Within r2SCAN, PtNiTe₂ [R3m, #160] (ε_biax = +1.6% in the (0001) plane) is found to have a DOS within ~0.2 eV of EF of 0.492 states/eV per atom and a ⟨vF⟩ of 7.020 10⁵ m/s. Within PBEsol, LiBPbO4 [I-4] is found to have an average electron effective mass of 0.59 mₑ. Within LDA, Fe₂Co₂N [P4/mmm, #123] is found to have a net magnetic moment μ of 1.45 Bohr magnetons per atom. Within r2SCAN, NbMo₅N₆ [C2/m, #12] (-1.5% uniaxial strain parallel to [001]) is found to have a DOS within ~0.4 eV of EF of 0.423 states/eV per atom, an energy relative to the unstrained structure of 4.805 meV/atom and a σ (uniaxial, tension positive) of -10.08 GPa. Within AM05, AlCu [P6̄m2, #187] is found to have a DOS within ~0.2 eV of EF of 0.240 states/eV per atom and a ⟨vF⟩ of 8.258 10⁵ m/s. KTe₂O₆ [Fd3̄m, #227] was studied in PBE, where its a equals 10.50 Å, its calculated density equals 4.474 g cm⁻³ and its average nearest-neighbor distance ⟨dNN⟩ equals 2.133 Å. BaCaF₄ [R3̄m, #166] was studied in PBE, where its average volume per atom equals 17.2 Å³/atom. FeCoNi₂B₂ [Fmm2, #42] (+1.2% uniaxial strain parallel to [010]) was studied in PBEsol, where its distance from cobalt to the furthest atom in its first coordination sphere equals 2.659 Å and its mean transverse strain ε_trans equals -0.363 %. Within r2SCAN, wurtzite AlAs [P6₃mc, #186] is found to have a speed of sound (shear waves, polycrystal) of 3.449 km s⁻¹ and a Debye characteristic temperature from elastic data of 402.0 K. As measured, AlAs (F-43m) has a Debye temperature of 416 K (single crystal). Within PW91, ZrTi₃N₄ [Cmmm, #65] is found to have a DOS within ~0.2 eV of EF of 0.429 states/eV per atom. Within PET-OMat-S+D3(BJ) (machine-learned potential), LiCuS [P63/mmc] (+3% biaxial strain in the (0001) plane, other dimensions held) is found to have an energy relative to the unstrained structure of 20.86 meV/atom and a mean in-plane stress (negative in compression) of 7.283 GPa. Within PBEsol, CsGeCl₃ [R3m, #160] is found to have an average electron effective mass of 0.49 mₑ. Within PBE+D3(BJ), WMo3S8 [P-6m2] (+0.75% uniaxial strain along [11-20]) is found to have an average volume per atom of 17.4 Å³/atom. Ag₃NbS₄ [P4̄3m, #215] was studied in PBE, where its enthalpy of formation equals -0.51 eV atom⁻¹. rhombohedral BiAlO₃ [R3c, #161] was studied in MACE-MPA-0+D3(BJ) (machine-learned potential), where its average volume per atom equals 11.3 Å³/atom. Within PET-OMAD-S (machine-learned potential), tetragonal scheelite BiVO₄ [I4₁/a, #88] is found to have an average volume per atom of 12.6 Å³/atom. In the lab, BiVO4 (Pbcn) shows a volume of 13.51 Å³/atom (diffraction).